Calculated properties

Within HSE06, PuB12 in Fm-3m is found to have an electronic DOS in a window of about ±0.4 eV centered on the Fermi energy of 0.102 states/eV per atom, a spin polarization near E_F of 13.94 % and a maximum local spin moment of 4.299 μB.
As measured, UN (Fm-3m) has an ordered moment of 0.75 μB (rocksalt, for U, neutron diffraction). UN in Fm-3m was studied in HSE06, where its electronic DOS in a window of about ±0.4 eV centered on the Fermi energy equals 0.728 states/eV per atom, its spin polarization near E_F equals 42.86 % and its maximum local spin moment equals 1.431 μB.
Sb substituting for Ge in MgAg2GeS4 in Pmn21 (1 in 4) was studied in r2SCAN+D3(BJ), where its total spin moment per cell equals 1 μB and its maximum local spin moment equals 0.188 μB.
Zn₂CdSe₂Te(11-20) surface in P3m1 (slab thickness = 8.4 Å) was studied in r2SCAN, where its surface energy per unit area equals 0.31 J/m^2.